Computed values

At the hybrid DFT (HSE06) level, AgBiP2Se6 [P312] shows a mean atomic volume of 30.2 Å^3/atom. When AgBiP2Se6 (R-3) is measured, the volume is 25.30 Å³/atom (293 K, diffraction).

At the DFT (r2SCAN) level, NiSi4 [P3m1] shows a mean atomic volume of 15.9 Å^3/atom.

At the r2SCAN+rVV10 level, BiClF2 [R3m] shows a mean atomic volume of 18.1 Å^3/atom.

According to DFT (r2SCAN), ordered In1.5Al0.5O3 [R3] has a mean atomic volume of 11.5 Å^3/atom.

According to DFT (r2SCAN), Au2InPb3 [P-4m2] has a mean atomic volume of 27.2 Å^3/atom.

According to r2SCAN+rVV10, Na5AgTe3 [P3m1] has a mean atomic volume of 29.7 Å^3/atom.

At the DFT (r2SCAN) level, Nb3As [I-4] shows a mean atomic volume of 17.4 Å^3/atom. In experiments on Nb3As (P42/n), the volume is 17.22 Å³/atom (diffraction).

At the DFT (r2SCAN) level, YZrGe [I4/mmm] shows a mean atomic volume of 23.0 Å^3/atom.

At the r2SCAN+rVV10 level, TaSe2S [P21/m] shows a mean atomic volume of 20.3 Å^3/atom.

At the r2SCAN+rVV10 level, Hg2SbF6 [Cmmm] shows a mean atomic volume of 17.1 Å^3/atom.

At the DFT (r2SCAN) level, SrPdP [P63/mmc] shows a mean atomic volume of 22.0 Å^3/atom.

According to r2SCAN+rVV10, Rb2SeBr2Cl4 [I4/mmm] has a mean atomic volume of 28.8 Å^3/atom.

At the DFT (r2SCAN) level, K2InAlF8 [P1] shows a mean atomic volume of 15.4 Å^3/atom.

According to DFT (r2SCAN), LiTi3In2 [P2/m] has a mean atomic volume of 18.5 Å^3/atom.

According to r2SCAN+D4, BiSbI4Cl2 [Cm] has a mean atomic volume of 40.4 Å^3/atom.

At the hybrid DFT (HSE06) level, K2O2 [Cmce] shows a mean atomic volume of 19.1 Å^3/atom. Measurements on it find a volume of 19.10 Å³/atom (diffraction).